With PBEsol, we obtain for rhombohedral BiFeO3 (bismuth ferrite) (space group R3c) (remark: not the ground state) a DOS spin polarization near EF of -57.78 % and a largest atomic spin magnetic moment of 2.795 μ_B. Measurements on it find an ordered moment of 3.9 μB (for Fe, give or take 0.2, including the spin that spreads onto neighbouring oxygen, at 5 K, by inelastic neutron scattering, on a single crystal).

Calculations on a sheet of GaSe (two layers, turned 180°, Se over a hollow) with rev-vdW-DF2 yield a bilayer binding energy of 0.242 J m⁻².